{"formula": "Y₄O₄S₃", "sg": "#8", "xc": "r2SCAN meta-GGA", "calculated Kane energy EP of the lowest direct interband transition [eV]": 6.34}
{"formula": "RbGdS₄", "sg": "#125", "xc": "r2SCAN+rVV10", "maximum magnetic moment on an individual atom [μ_B]": 6.99, "magnetic polarization J [T]": 0.00, "energy change from FM to the most stable non-FM ordering [meV per magnetic atom]": -4}
{"formula": "MgZn₄Te₅", "sg": "#119", "xc": "Boltzmann equation in r2SCAN+rVV10", "proportion of κL due to wave-like phonon tunnelling at room temperature (Boltzmann equation, r2SCAN) [%]": 1.14, "κ_lat anisotropy (most conductive over least conductive direction) at room temperature in r2SCAN with a dispersion correction": 1.58, "minimum over directions of the lattice thermal conductivity (LTC) at room temperature using r²SCAN with a dispersion correction [W/(m·K)]": 8.64, "mean fractional phonon linewidth ⟨Γ/ω⟩ at room temperature from vdW-corrected r²SCAN [%]": 1.1, "κl,avg (300 K, phonon BTE, r2SCAN) [W/(m·K)]": 11.96}
{"formula": "CuCd₂AlS₄", "sg": "#82", "case": "temperature: 300, mass of: Cd, mass: 200.6", "xc": "Boltzmann equation in r2SCAN, with Cd's mass set to 200.6", "r2SCAN Boltzmann-transport lattice thermal conductivity κ_lat at room temperature, averaged over x, y and z, with the mass of one element artificially changed [W/(m·K)]": 4.56, "r2SCAN Boltzmann-transport lattice thermal conductivity κl along the best-conducting direction at room temperature after mass substitution on one element [W/(m·K)]": 4.92, "κ_lat along the lowest-conductivity axis (T = 300 K, BTE, r²SCAN, mass of one atomic species changed) [W/(m·K)]": 3.86, "ratio of κph along the most conductive direction to that along the least conductive at room temperature with one element assigned a different mass (Boltzmann transport, r²SCAN meta-GGA)": 1.27, "direction-averaged κL at room temperature without isotope scattering (r2SCAN phonon BTE, modified atomic mass for one element) [W/(m·K)]": 4.68, "average phonon linewidth-to-frequency ratio at room temperature from the r2SCAN Boltzmann transport equation with the mass of one element modified [%]": 3.01}
{"formula": "ZnSiO₃", "sg": "#67", "observed": "ZnSiO3 (phase not stated): formation enthalpy -294.6 kcal/mol (298 K)", "xc": "HSE06 hybrid DFT", "heat of formation [eV per atom]": -2.4}
{"formula": "chalcopyrite MgSnAs₂", "sg": "#122", "xc": "r2SCAN+rVV10", "largest eigenvalue of κ_lat (r2SCAN, phonon BTE, T = 300 K) [W/(m·K)]": 13.36}
{"formula": "La₂Al₂Pb₃", "sg": "#12", "xc": "r2SCAN meta-GGA", "density [g/cc]": 7.78, "energy above the convex hull of competing phases [meV per atom]": 132, "atomization energy per atom [eV per atom]": 3.80, "electronic density of states at the Fermi level N(EF) [per eV per atom]": 0.48}
{"formula": "MgCd2Se3", "sg": "Imm2", "xc": "r2SCAN's bands fitted to HSE06's (with spin-orbit coupling)", "energy gap Eg of the band structure used, at the HSE06+SOC level [eV]": 2.05}
{"formula": "TiFe₁₄Al", "sg": "#65", "xc": "phonons alone in PBEsol, with the spins held in order, at 300 K", "phonon-limited electron mean free path at room temperature [nm]": 4.9, "electron-phonon resistivity ρe-ph at room temperature [μΩ cm]": 33.08}
{"formula": "Zn₂NI", "sg": "#62", "xc": "r2SCAN meta-GGA", "density [g/cc]": 5.69, "energy above the convex hull of competing phases [meV per atom]": -54, "atomization energy per atom [eV per atom]": 2.57}
{"formula": "perovskite ScVO₃", "xc": "r2SCAN+U", "shear modulus [GPa]": 82, "elastic modulus [GPa]": 217}
{"formula": "HfBeBi", "sg": "#63", "xc": "r2SCAN+rVV10", "bulk elastic modulus [GPa]": 53}
{"formula": "La₅CoGa₂", "sg": "#55", "xc": "r2SCAN+rVV10", "heat of formation [eV per atom]": -0.4}
{"formula": "CaMnPF", "sg": "#129", "xc": "HSE06 with independent particles", "electronic dielectric constant ε∞ (HSE06, IPA)": 6.58, "HSE06 absorption coefficient at 248 nm [per μm]": 67.54}
{"formula": "K2Zn3Se4", "sg": "Ibam", "observed": "K2Zn3Se4 (P2/c): band gap 3.0 eV (powder, diffuse reflectance)", "xc": "HSE06 hybrid DFT", "calculated band gap [eV]": 2.9}
{"formula": "Ge₂TeS₂", "sg": "#9", "xc": "r2SCAN meta-GGA", "electronic dielectric constant": 6.39}
{"formula": "Ga4Se3S", "sg": "P21/m", "case": "temperature: 600, bands: hse06, carriers: holes, doping: 19", "xc": "phonons at Γ and the response to a field (r2SCAN+rVV10)", "total (electronic + ionic) dielectric constant passed to AMSET": 8.6, "effective polar optical phonon energy [meV]": 34}
{"formula": "La₂MgGeO₆", "sg": "#148", "xc": "HSE06 hybrid DFT", "calculated minimum direct energy gap [eV]": 6.24, "density [g/cc]": 6.69, "energy above the convex hull of competing phases [meV per atom]": 3}
{"formula": "Ti₂AlC MAX phase", "xc": "r2SCAN, with independent particles", "Im(ñ) of the film at 365 nm": 2.21, "film n at 365 nm": 2.89}
{"formula": "chalcopyrite LiAlTe₂", "xc": "HSE06+D3", "calculated minimum direct energy gap [eV]": 2.94, "calculated Eg^SOC [eV]": 2.69, "density [g/cc]": 4.29, "energy above the convex hull of competing phases [meV per atom]": -49}
{"formula": "Hg₂ZnSe₃", "sg": "#44", "case": "temperature: 300", "xc": "Boltzmann equation in the hybrid HSE06", "remark": "k-mesh untested", "average lattice thermal conductivity at room temperature from the Boltzmann transport equation (HSE06) [W/(m·K)]": 1.31, "HSE06 Boltzmann-transport lattice thermal conductivity κl along the poorest-conducting direction at room temperature [W/(m·K)]": 1.07, "lattice thermal conductivity anisotropy ratio κ_max/κ_min at room temperature (BTE, HSE06)": 1.56}
{"formula": "cementite (Fe₃C)", "sg": "#62", "observed": "density 7.694 g/cm³ (cementite)", "xc": "r2SCAN meta-GGA", "density [g/cc]": 7.75, "energy above the convex hull of competing phases [meV per atom]": 157, "atomization energy per atom [eV per atom]": 5.25, "electronic density of states at the Fermi level N(EF) [per eV per atom]": 0.59}
{"formula": "CaGdAlO₄", "sg": "#39", "xc": "r2SCAN meta-GGA", "maximum magnetic moment on an individual atom [μ_B]": 6.85, "magnetic polarization J [T]": 0.00, "energy change from FM to the most stable non-FM ordering [meV per magnetic atom]": -1}
{"formula": "CuZn₅", "sg": "#189", "xc": "r2SCAN+rVV10", "bulk elastic modulus [GPa]": 115}